{"formula": "PbBrF", "sg": "P4/nmm", "xc": "vdW-DF3-opt2", "stiffness matrix element C33 [GPa]": 48.9, "stiffness matrix element C44 [GPa]": 20.7, "stiffness matrix element C66 [GPa]": 30.6}
{"formula": "hematite (Fe2O3)", "xc": "vdW-DF3-opt2", "stiffness matrix element C33 [GPa]": 269, "stiffness matrix element C44 [GPa]": 70.0, "stiffness matrix element C66 [GPa]": 77.9, "experiment": "C33 = 299.2 GPa (single crystal, 298 K, ultrasonic), C44 = 85.3 GPa, C66 = 93.5 GPa (hematite, single crystal)"}
{"formula": "rock-salt KCl", "sg": "Fm-3m", "xc": "revPBE+D3", "stiffness matrix element C33 [GPa]": 42.1, "stiffness matrix element C44 [GPa]": 5.4, "stiffness matrix element C66 [GPa]": 5.4, "experiment": "C44 = 6.34 GPa (298 K, isothermal)"}
{"formula": "CuSiO3·H2O", "sg": "R-3", "xc": "vdW-DF-cx", "stiffness matrix element C33 [GPa]": 159, "stiffness matrix element C44 [GPa]": 38.7, "stiffness matrix element C66 [GPa]": 39.3}
{"formula": "rock-salt ClRb", "xc": "LAK", "stiffness matrix element C33 [GPa]": 51.2, "stiffness matrix element C44 [GPa]": 4.8, "stiffness matrix element C66 [GPa]": 4.8, "experiment": "C44 = 4.66 GPa (single crystal, 304 K)"}
{"formula": "InVO4", "sg": "Cmcm", "xc": "PBE+D3", "stiffness matrix element C33 [GPa]": 138, "stiffness matrix element C44 [GPa]": 43.9, "stiffness matrix element C66 [GPa]": 33.8}
{"formula": "pyrite-type MnS2", "xc": "PBE+U", "stiffness matrix element C33 [GPa]": 104, "stiffness matrix element C44 [GPa]": 31.4, "stiffness matrix element C66 [GPa]": 31.4}
{"formula": "C15 Cr2Nb", "sg": "Fd-3m", "xc": "RPBE", "stiffness matrix element C33 [GPa]": 291, "stiffness matrix element C44 [GPa]": 69.6, "stiffness matrix element C66 [GPa]": 69.6}
{"formula": "zinc-blende BrCu", "xc": "DFT-LDA", "stiffness matrix element C33 [GPa]": 74.5, "stiffness matrix element C44 [GPa]": 21.2, "stiffness matrix element C66 [GPa]": 21.2, "experiment": "C44 = 14.7 GPa"}
{"formula": "PbBi2S4", "sg": "Pnma", "xc": "HSEsol", "stiffness matrix element C33 [GPa]": 81.2, "stiffness matrix element C44 [GPa]": 41.4, "stiffness matrix element C66 [GPa]": 25.5}
{"formula": "Ag", "sg": "Fm-3m", "xc": "revPBE+D3", "stiffness matrix element C33 [GPa]": 145, "stiffness matrix element C44 [GPa]": 60.6, "stiffness matrix element C66 [GPa]": 60.6, "experiment": "C44 = 46 GPa (cubic, single crystal, 298 K)"}
{"formula": "rutile MgF2", "sg": "P42/mnm", "xc": "HSEsol", "stiffness matrix element C33 [GPa]": 211, "stiffness matrix element C44 [GPa]": 56.5, "stiffness matrix element C66 [GPa]": 102, "experiment": "C33 = 204.9 GPa (single crystal, 300 K), C44 = 55.2 GPa (single crystal, 298 K, ultrasonic pulse), C66 = 97.8 GPa (single crystal, 298 K, ultrasonic pulse)"}
{"formula": "chalcopyrite AlCuS2", "xc": "r2SCAN+D4", "stiffness matrix element C33 [GPa]": 126, "stiffness matrix element C44 [GPa]": 52.9, "stiffness matrix element C66 [GPa]": 52.3}
{"formula": "MnP-type NiSi", "sg": "Pnma", "xc": "r2SCAN+D4", "stiffness matrix element C33 [GPa]": 255, "stiffness matrix element C44 [GPa]": 124, "stiffness matrix element C66 [GPa]": 146}
{"formula": "euclase (AlBeHO5Si)", "xc": "optB88-vdW", "stiffness matrix element C33 [GPa]": 307, "stiffness matrix element C44 [GPa]": 103, "stiffness matrix element C66 [GPa]": 76.7}
{"formula": "NaI", "sg": "Fm-3m", "xc": "revPBE", "stiffness matrix element C33 [GPa]": 22.6, "stiffness matrix element C44 [GPa]": 6.7, "stiffness matrix element C66 [GPa]": 6.7, "experiment": "C44 = 7.33 GPa (300 K)"}
{"formula": "SmScO3", "sg": "Pnma", "xc": "SCAN", "stiffness matrix element C33 [GPa]": 305, "stiffness matrix element C44 [GPa]": 91.5, "stiffness matrix element C66 [GPa]": 109}
{"formula": "2H-MoSe2", "xc": "HSEsol", "stiffness matrix element C33 [GPa]": 22.6, "stiffness matrix element C44 [GPa]": 11.8, "stiffness matrix element C66 [GPa]": 77.3, "experiment": "C33 = 54.9 GPa (femtosecond pump-probe), C44 = 18.8 GPa (single crystal, micro-Brillouin light scattering), C66 = 71 GPa (single crystal, micro-Brillouin light scattering)"}
{"formula": "Fe3P", "sg": "I-4", "xc": "BLYP", "stiffness matrix element C33 [GPa]": 226, "stiffness matrix element C44 [GPa]": 69.6, "stiffness matrix element C66 [GPa]": 71.3}
{"formula": "B6Ca", "sg": "Pm-3m", "xc": "optB88-vdW", "stiffness matrix element C33 [GPa]": 437, "stiffness matrix element C44 [GPa]": 40.8, "stiffness matrix element C66 [GPa]": 40.8}
{"formula": "rock-salt SnTe", "sg": "Fm-3m", "xc": "vdW-DF-cx", "stiffness matrix element C33 [GPa]": 137, "stiffness matrix element C44 [GPa]": 16.2, "stiffness matrix element C66 [GPa]": 16.2, "experiment": "C44 = 11.72 GPa (298 K)"}
{"formula": "alpha-IrLi2O3", "sg": "C2/m", "xc": "PBE0", "stiffness matrix element C33 [GPa]": 187, "stiffness matrix element C44 [GPa]": 45.4, "stiffness matrix element C66 [GPa]": 60.4}
{"formula": "NaBrO3", "sg": "P213", "xc": "B3LYP", "stiffness matrix element C33 [GPa]": 49.3, "stiffness matrix element C44 [GPa]": 16.2, "stiffness matrix element C66 [GPa]": 16.2, "experiment": "C44 = 15 GPa (cubic, single crystal, 298 K)"}
{"formula": "CCsNS", "sg": "Pnma", "xc": "BEEF-vdW", "stiffness matrix element C33 [GPa]": 20.0, "stiffness matrix element C44 [GPa]": 1.8, "stiffness matrix element C66 [GPa]": 2.7}